DFT results

La2Ru2GeSi (P4mm); r²SCAN; bulk modulus: 71 GPa
FePtCu(100) (Imm2), 6.7 Å film; GGA-PBEsol; mean distance to the nearest neighbour: 2.515 Å; distance between the film's outermost nuclei: 5.209 Å; shortest distance between two atoms: 2.475 Å
Zr2SnPtS8 (P-3m1), Rh_Pt, 1 in 4; HSE (remark: doubtful: it includes the strain energy of another functional's geometry); substitution energy: 0.6 eV
ullmannite-type IrBiTe, v_Ir^{0}, 48-atom cell, from the pure elements; TM (remark: doubtful: it includes the strain energy of another functional's geometry); formation energy: 1.7 eV
Li2RuSnO6 (Pnn2); MACE-MPA-0 (machine-learned potential); bulk modulus: 88 GPa
BaNiGe(100) (Pnma), 5.9 Å film; DFT-LDA; density of states within about 0.2 eV of the Fermi level: 0.712 states/eV per atom
TiV3(001) (P4/nmm), 12.5 Å film; HSE; theoretical band gap: 0.0 eV
LaRhSn5 (P4/mmm); HSE; density of states within about 0.4 eV of the Fermi level: 0.401 states/eV per atom
BaNb2O6 (Pbam), Re_Nb, 1 in 8; r²SCAN (remark: doubtful: differences from other cells or methods may come from unequal k-meshes, smearings or other settings); largest spin moment on one atom: 0.940 μB
RbKNaSb (P-3m1); MACE-MPA-0 (machine-learned potential); elastic constant C44: 7.38 GPa; Poisson's ratio (Hill average): 0.226; longitudinal speed of sound in a polycrystal: 2.928 km/s; transverse speed of sound in a polycrystal: 1.742 km/s; elastic Debye temperature: 167.2 K
Ru4Zn2SnGe (P4/mmm), Zn_Ge^{0}, 32-atom cell, from the pure elements; PET-OMAD-S (machine-learned potential); formation energy: 1.3 eV
ZrTiV2Mo4N8 (C2/m); vdW-DF3-opt1 (remark: doubtful: it includes the strain energy of another functional's geometry); formation energy: -1.1 eV/atom
Co3Pt5 (P4/mmm), Pd_Pt (site 3 of 3), 5% Pd; PBEsol+DMFT; largest lasting moment of a d shell in the paramagnet: 1.487 μB; largest instantaneous moment of a d shell: 1.858 μB
CaRhGeSi2 (I4mm), v_Ca^{0}, 25-atom cell; rMS-RPBEl; density of states within about 0.4 eV of the Fermi level: 0.413 states/eV per atom
NbSe2 (P6_3/mmc), Ge_Se (site 2 of 2), 1 in 32; rVV10; density of states within about 0.4 eV of the Fermi level: 0.664 states/eV per atom
Hf3Te (P1), Se_Te, 1 in 8; r²SCAN; lattice constant a: 5.556 Å; lattice constant b: 8.380 Å; lattice constant c: 8.394 Å; mean distance from the doped site to its 9 nearest neighbours: 2.837 Å; change in volume per atom: -1.130 %
In2GaPAs2 (P3m1), P_Ga^{0} (next to 3 As and 1 P), 48-atom cell, from the pure elements; GGA-PBEsol (remark: doubtful); formation energy: 1.8 eV
IrAg2CuAl4(11-20) (P3m1), 6.3 Å film; HSE; theoretical band gap: 0.0 eV
Mg2Ga2Al3(001) (C2/m), 13.3 Å film; HSE; density of states within about 0.2 eV of the Fermi level: 0.407 states/eV per atom
Nb2MoCu (P4/mmm), Mo_Nb^{0}, 32-atom cell, from the pure elements; WC (remark: doubtful: it includes the strain energy of another functional's geometry); formation energy: 0.4 eV
Nb3Mn8In (P3m1), W_Nb (next to 1 In, 12 Mn and 3 Nb), 1 in 9; GGA-PBEsol (remark: doubtful); net spin moment of the cell: 0.001 μB; largest spin moment on one atom: 0.000 μB; spin polarisation near the Fermi level: 0.19 %
In5P2As3 (F222); r²SCAN; lattice constant a: 6.027 Å; lattice constant b: 6.027 Å; lattice constant c: 30.14 Å
monoclinic PbSeO4; HSEsol; theoretical widest gap near the Fermi level: 5.017 eV; theoretical gap between filled and empty levels: 5.017 eV [observed: band gap 4.3 eV (powder, diffuse reflectance)]
Cu3AsSe4(010) (Pmn2_1), 13.4 Å film; DFT-LDA; density of states within about 0.2 eV of the Fermi level: 0.522 states/eV per atom